Calculations on Bi₂As₂Se₃Te₃ (R3m, No. 160) with DFT-HSE06 yield a computed smallest direct gap of 0.611 eV.

Calculations on Y₂IrPd₃ (R3̄m, No. 166) with PBEsol+DMFT yield a largest lasting moment of a d shell in the paramagnet of 0.025 μB, a largest instantaneous moment of a d shell of 0.756 μB and a mass enhancement of the quasiparticles of 1.021.

Calculations on Ca₃BeGe₆ (Pm, No. 6) with DFT-r2SCAN yield a formation energy of -0.26 eV per atom.

Calculations on tungsten diarsenide (C2/m, No. 12) (+1.6% isotropic strain within the (001) plane) with DFT-r2SCAN yield a lattice constant a of 9.223 Å, a lattice constant b of 3.405 Å, a lattice constant c of 7.664 Å, a density of 10.62 g/cm³, a mean distance to the nearest neighbour of 2.568 Å and a shortest distance from As to its first shell of neighbours of 2.477 Å. In experiments on WAs2 (C2/m), a = 9.085, b = 3.318, c = 7.69 Å (powder, X-ray diffraction, on the paper's own axes).

With DFT-HSE06, we obtain for Al3Mo2Cu (P4/mmm) (on the lattice of Ti3Mo2Cu) (remark: doubtful: the cell isn't fully relaxed) a density of states within about 0.2 eV of the Fermi level of 0.405 states/eV per atom, an elastic constant C11 of 148.2 GPa, an elastic constant C12 of 58.01 GPa, an elastic constant C13 of 107.3 GPa, an elastic constant C33 of 49.49 GPa and an elastic constant C44 of 53.81 GPa.

Calculations on CoGaAl (P4₂/mmc, No. 131) (uniaxially strained by +1% along [001]) with MACE-MPA-0 (machine-learned potential) yield an energy relative to the unstrained cell of 1.192 meV/atom and a uniaxial stress, positive in tension of 2.561 GPa.

With DFT-PBEsol, we obtain for NiB₄ (R3̄m, No. 166) (+1.6% isotropic strain within the (0001) plane) a computed band gap of 0.00 eV.

With optB86b-vdW, we obtain for Ti₃Ag₂ (I4/mmm, No. 139) a density of states within about 0.2 eV of the Fermi level of 1.061 states/eV per atom.

Calculations on P₃Se₄ (R3̄m, No. 166) with optB86b-vdW yield a density of states within about 0.2 eV of the Fermi level of 0.435 states/eV per atom.

With DFT-r2SCAN, we obtain for Sr₂WO₄ (I4/mmm, No. 139) (+2% isotropic strain within the (100) plane) a volume of 14.5 Å³ per atom.

Calculations on Sr₄ZnO₅ (I4, No. 79) with MACE-MPA-0 (machine-learned potential) yield a lowest optical phonon at the zone centre (negative if imaginary) of -99.71 cm⁻¹.

With DD-PBE0, we obtain for BeZn₄Te₅ (I4̄, No. 82) a computed smallest direct gap of 2.472 eV.

With PBEsol+DMFT, we obtain for CaFe₅ (P6/mmm, No. 191) a largest lasting moment of a d shell in the paramagnet of 2.012 μB and a largest instantaneous moment of a d shell of 2.470 μB.

With DFT-HSE06, we obtain for GaBN₂ (P3m1, No. 156) (+2% isotropic strain within the (0001) plane) a mean electron effective mass of 0.36 electron masses.

With DFT-PBEsol, we obtain for Zr₂NbCo₂ (Immm, No. 71) (remark: without LO-TO splitting) a highest zone-center phonon frequency of 254 cm⁻¹.

Calculations on NbPt2Co (P4/mmm) with DFT-r2SCAN yield a lowest optical phonon at the zone centre (negative if imaginary) of 75.61 cm⁻¹.